Computed values

rSCAN gives a freestanding sheet of Ga3TeSeS a theoretical E_g of 2.06 eV. Experiment gives Co3Mo (P63/mmc) a volume of 11.69 Å³/atom (diffraction). PBE predicts that D019 Co3Mo has a mean atomic volume of 11.5 Å³ per atom. PBE+D3(BJ) predicts that ordered NbWS2.5Se1.5 [P3m1, trigonal] (remark: doubtful) has a DOS within ~0.4 eV of E_F of 0.367 states/eV per atom. r²SCAN predicts that C15 Fe2Hf has a DOS within ~0.4 eV of E_F of 0.466 states/eV per atom, a spin polarisation in the vicinity of the Fermi level of -0.98 % and a highest spin moment of any atom of 2.425 μB. r²SCAN gives the (10-10) surface of SrCu4As2 [R-3m] (6.1 Å film) a work function of 3.80 eV. PBE predicts that N-site P (site 3 of 4) in Ta3Mo3N4 (tantalum molybdenum nitride) [P4mm, tetragonal] (doped with 25% phosphorus) has a DOS within ~0.4 eV of E_F of 0.435 states/eV per atom. Experimentally, bulk Sb2Se1.5Te1.5 (alloy) has an optical gap of 0.09 eV (optical properties). PBE+D3(BJ) gives a freestanding sheet of ordered Sb2Se1.5Te1.5 [Pm, monoclinic] (2 monolayers) a theoretical E_g of 0.38 eV. MACE-MPA-0 (machine-learned potential) predicts that SnCSi2O8 [C2, monoclinic] has a mean atomic volume of 12.6 Å³ per atom. r²SCAN gives a neutral Co vacancy (site 1 of 2) in Co3NiSi8 (cobalt nickel silicide) [Cmmm, orthorhombic] (relative to the pure elements, supercell of 24 atoms) a formation enthalpy of 2.71 eV. PBEsol gives Zr2TaC3 (zirconium tantalum carbide) [Immm, orthorhombic] a ρ_calc of 9.164 g/cm^3, a mean distance to the closest neighbouring atom of 2.270 Å, a lattice constant a of 3.241 Å, a b-axis length of 4.585 Å, a lattice constant c of 9.742 Å and a Ta–neighbour distance averaged over the 6 closest atoms of 2.262 Å. PBE gives Pt3Li3ZnGe (platinum lithium zinc germanide) [Pmm2, orthorhombic] a DOS within ~0.4 eV of E_F of 0.382 states/eV per atom. PBE gives the (110) surface of YAuPb [F-43m] (14.3 Å film) a DOS within ~0.2 eV of E_F of 0.388 states/eV per atom. PBE gives a neutral Al vacancy (4-fold site) in Al2CS [R3m] (under -2% of biaxial strain in the (0001) plane (on the ordered crystal's own axes), 28-atom cell) (remark: doubtful: the moment doesn't fit the electron count, so bands are partly filled on this k-mesh) a total magnetic moment per cell of 1.164 μB and a highest spin moment of any atom of 0.492 μB. SevenNet-0 (machine-learned potential) predicts that GeSiCSn [R3m, rhombohedral] has a mean atomic volume of 18.8 Å³ per atom. r²SCAN predicts that the t-zirconia(100) surface (10.8 Å thick film) has a mean distance to the closest neighbouring atom of 2.035 Å, a film thickness measured between the outermost atomic centers of 9.402 Å and a closest atom–atom distance of 2.006 Å. PET-OMat-S (machine-learned potential) gives the (100) surface of Mn2Fe2Co [C2/m] (17.2 Å film) a surface energy per unit area of 2.70 J m⁻². PBEsol gives In-site Sn in indium germanate (In2Ge2O7) [Fd-3m, cubic] (substitution level 1/8) a lattice constant a of 9.792 Å, an average distance from the dopant site to its 2 nearest neighbors of 2.132 Å and a relative change in mean atomic volume of 0.812 %. LDA gives a (001) slab of intermetallic MgCuAl2 (thickness ≈ 14 Å, Ti substituted for the outermost Al) a DOS within ~0.2 eV of E_F of 0.635 states/eV per atom, a spin polarisation in the vicinity of the Fermi level of 46.57 % and a highest spin moment of any atom of 0.996 μB. PBEsol gives a neutral O vacancy (site 1 of 3) in GeSi2O6 [C2, monoclinic] (36-atom host supercell) a theoretical largest gap near E_F of 4.407 eV and a theoretical HOMO-LUMO gap of 4.407 eV. vdW-DF-cx gives a freestanding sheet of ordered HfS1.25Se0.75 [Cm, monoclinic] (2 monolayers) a theoretical minimum vertical band gap of 0.876 eV. PBE predicts that a (100) slab of intermetallic IrCo2Ni (film thickness ca. 10 Å, Miller indices {100} in the underlying tetragonal lattice, Rh substitution at the outermost Co positions) has a work function of 4.80 eV. PBE gives the (10-10) surface of zirconium monogermanide (ZrGe) [P63/mmc, hexagonal] (6.6 Å thick film) (remark: doubtful) a DOS within ~0.2 eV of E_F of 0.386 states/eV per atom. r2SCAN+rVV10 predicts that a sheet of In2TeSe [R3m] (1 layer) (remark: doubtful: it includes the strain energy of another functional's geometry) has an E_f of -0.47 eV per atom. r²SCAN gives the zinc-blende copper(I) iodide(110) surface (14.8 Å thick film) a surface energy per unit area of 0.14 J m⁻².